Computed values

PbTaNO2 [P4/mmm] | PBEsol | formation energy -1.6 eV per atom
Ta5W3 intermetallic [Im-3m] | PET-OMat-S (machine-learned potential) | formation energy -0.1 eV per atom
cadmium mercury zinc sulfide (CdHgZn4S6) [P3m1] | GW (G₀W₀@r²SCAN) | theoretical smallest direct gap 1.798 eV
Rb2PuO2Cl4 [C2/m], +1.6% (001) biaxial strain | r2SCAN | volume 28 Å³ per atom [experiment: unstrained Rb2PuO2Cl4 (C2/m): volume = 26.12 Å³/atom (100 K, diffraction)]
MnAg3 [Pm-3m] | revTPSS (remark: not the ground state) | density of states within about 0.2 eV of the Fermi level 0.510 states/eV per atom | mean Fermi velocity 6.537 10⁵ m/s | spin polarisation near the Fermi level -42.68 % | largest spin moment on one atom 4.087 μB
Mg2Zn6SeSTe6 [Cm] | r2SCAN | formation energy -0.8 eV per atom
In2Al6AsPSb6 [Cm], (001) in-plane biaxial strain of -4.5%, no out-of-plane cell relaxation | HSE06 | theoretical band gap 0.7 eV
Zn2HgSe2Te [Cm] | WC | formation energy -0.4 eV per atom
Li3MgV2Pd18 [I4mm] | r2SCAN | density of states within about 0.4 eV of the Fermi level 0.901 states/eV per atom | spin polarisation near the Fermi level 20.90 % | largest spin moment on one atom 1.720 μB
Co3Pt5 intermetallic [Pmm2] | PBEsol | density of states within about 0.2 eV of the Fermi level 1.110 states/eV per atom | spin polarisation near the Fermi level -40.05 % | largest spin moment on one atom 1.958 μB
Ti6Co5Ir intermetallic [Immm], +2% [010] uniaxial strain | PBEsol | theoretical band gap 0.0 eV
γ′-Ni3Al [Pm-3m], -0.8% [111] uniaxial strain | HSE06 | density of states within about 0.2 eV of the Fermi level 0.211 states/eV per atom | spin polarisation near the Fermi level 16.89 % | largest spin moment on one atom 0.556 μB [experiment: unstrained Ni3Al (cubic Cu3Au type (L1_2), Pm-3m): ordered moment = 0.075 μB (for Ni, magnetisation)]